{"compound": "chalcopyrite CuBSe2", "space_group": "I-42d", "system": "+0.5% biaxial strain in the (100) plane", "method": "DFT-HSE06", "lattice constant c [Å]": 9.626, "density [g/cm³]": 5.659, "mean distance to the nearest neighbour [Å]": 2.163, "shortest distance from B to its first shell of neighbours [Å]": 2.080, "longest distance from B to its first shell of neighbours [Å]": 2.083, "strain normal to the (100) plane [%]": -0.483}
{"compound": "B8 magnesium telluride", "method": "HSE06+D3", "remark": "doubtful: two programs disagree under rev-vdW-DF2", "lattice constant c [Å]": 6.780}
{"compound": "Au5In2Sn2", "space_group": "P-3m1, trigonal", "system": "pressure: 0.5 GPa", "method": "DFT-PBEsol", "remark": "doubtful", "lattice constant c [Å]": 11.82}
{"compound": "Ti5Al2C3", "space_group": "R-3m", "system": "-1% uniaxial strain along [11-20]", "method": "DFT-r2SCAN", "lattice constant c [Å]": 48.61, "density [g/cm³]": 4.187, "mean distance to the nearest neighbour [Å]": 2.249, "shortest distance from C to its first shell of neighbours [Å]": 2.062, "longest distance from C to its first shell of neighbours [Å]": 2.196, "mean transverse strain [%]": 0.180, "experimental value": "unstrained Ti5Al2C3 (R-3m): a = 3.064, c = 48.23 Å (powder, X-ray diffraction)"}